{"compound": "Ni7GeAs2", "space_group": "I4/mmm, #139", "method": "DFT-r2SCAN", "a [angstrom]": 3.614, "length of lattice vector c [angstrom]": 18.89, "calculated density [g/cm3]": 8.528, "average nearest-neighbor distance [angstrom]": 2.375}
{"compound": "SnMg2F6", "space_group": "P-62m, #189", "system": "ε_[0001] = -1%, uniaxial", "method": "DFT-PBEsol", "a [angstrom]": 5.114, "length of lattice vector c [angstrom]": 5.353, "calculated density [g/cm3]": 3.853, "average nearest-neighbor distance [angstrom]": 2.052, "min. Sn–1NN distance [angstrom]": 2.436, "maximum first-shell bond length around tin [angstrom]": 2.436}
{"compound": "Co9ZnGa2", "space_group": "P4/mmm, #123", "system": "under 12 GPa pressure", "method": "DFT-PBEsol", "a [angstrom]": 3.476, "length of lattice vector c [angstrom]": 10.41, "calculated density [g/cm3]": 9.710, "average nearest-neighbor distance [angstrom]": 2.451, "min. Zn–1NN distance [angstrom]": 2.448, "maximum first-shell bond length around zinc [angstrom]": 2.458}
{"compound": "Al5NPAs3", "space_group": "R3m, #160", "system": "under 6 GPa pressure", "method": "DFT-HSE06", "a [angstrom]": 3.731, "length of lattice vector c [angstrom]": 46.11, "calculated density [g/cm3]": 3.627, "average nearest-neighbor distance [angstrom]": 2.224, "min. As–1NN distance [angstrom]": 2.343, "maximum first-shell bond length around arsenic [angstrom]": 2.392}
{"compound": "C3H5N9", "space_group": "P-1", "system": "-1% biaxial strain in the (001) plane", "method": "HSE06+D3", "a [angstrom]": 4.839, "length of lattice vector b [angstrom]": 5.821, "length of lattice vector c [angstrom]": 12.23, "calculated density [g/cm3]": 1.677, "average nearest-neighbor distance [angstrom]": 1.186, "min. N–1NN distance [angstrom]": 1.018}
{"compound": "InGa5P2As4", "space_group": "Pm, #6", "method": "DFT-HSE06", "a [angstrom]": 6.961, "length of lattice vector b [angstrom]": 4.012, "length of lattice vector c [angstrom]": 9.849, "calculated density [g/cm3]": 4.981, "average nearest-neighbor distance [angstrom]": 2.428, "conventional unit-cell parameter β [deg]": 90.03}
{"compound": "In2Ti2O7", "space_group": "C2/m, #12", "system": "-2% isotropic strain within the (001) plane", "method": "DFT-HSE06", "a [angstrom]": 6.341, "length of lattice vector b [angstrom]": 8.899, "length of lattice vector c [angstrom]": 5.303, "calculated density [g/cm3]": 4.925, "average nearest-neighbor distance [angstrom]": 1.871, "min. Ti–1NN distance [angstrom]": 1.779}
{"compound": "Pt2AsN3", "space_group": "P2_1, #4", "method": "DFT-r2SCAN", "a [angstrom]": 5.125, "length of lattice vector b [angstrom]": 5.083, "length of lattice vector c [angstrom]": 5.885, "calculated density [g/cm3]": 11.02, "average nearest-neighbor distance [angstrom]": 1.723, "conventional unit-cell parameter β [deg]": 94.14}
{"compound": "Na3CrH6", "space_group": "C2/m", "system": "-1.5% biaxial strain in the (001) plane", "method": "DFT-HSE06", "a [angstrom]": 9.202, "length of lattice vector b [angstrom]": 5.329, "length of lattice vector c [angstrom]": 5.430, "calculated density [g/cm3]": 1.903, "average nearest-neighbor distance [angstrom]": 1.885, "min. Na–1NN distance [angstrom]": 2.175}
{"compound": "X2-Y2SiO5", "system": "-1% isotropic strain within the (001) plane", "experiment": "Y2SiO5 (C2/c): a = 14.406, b = 6.728, c = 10.421 Å (diffraction, on the paper's own axes); unstrained Y2SiO5 (C2/c): density 4490 kg/m³ (I2/a setting)", "method": "DFT-r2SCAN", "a [angstrom]": 14.30, "length of lattice vector b [angstrom]": 6.674, "length of lattice vector c [angstrom]": 10.45, "calculated density [g/cm3]": 4.488, "average nearest-neighbor distance [angstrom]": 1.841, "min. Y–1NN distance [angstrom]": 2.200}
{"compound": "C6N6O3", "space_group": "P2_1, #4", "system": "under 2 GPa pressure", "experiment": "C6N6O3 (P21): a = 6.093, b = 7.504, c = 9.297 Å (293 K, on the paper's own axes)", "method": "r2SCAN+D3(BJ)", "a [angstrom]": 5.464, "length of lattice vector b [angstrom]": 7.498, "length of lattice vector c [angstrom]": 8.714, "calculated density [g/cm3]": 1.986, "average nearest-neighbor distance [angstrom]": 1.255, "min. N–1NN distance [angstrom]": 1.151}
{"compound": "Mn4GaC2As", "space_group": "P-6m2, #187", "method": "DFT-r2SCAN", "a [angstrom]": 2.985, "length of lattice vector c [angstrom]": 11.87, "calculated density [g/cm3]": 7.041, "average nearest-neighbor distance [angstrom]": 2.151, "min. C–1NN distance [angstrom]": 1.995, "maximum first-shell bond length around carbon [angstrom]": 2.023}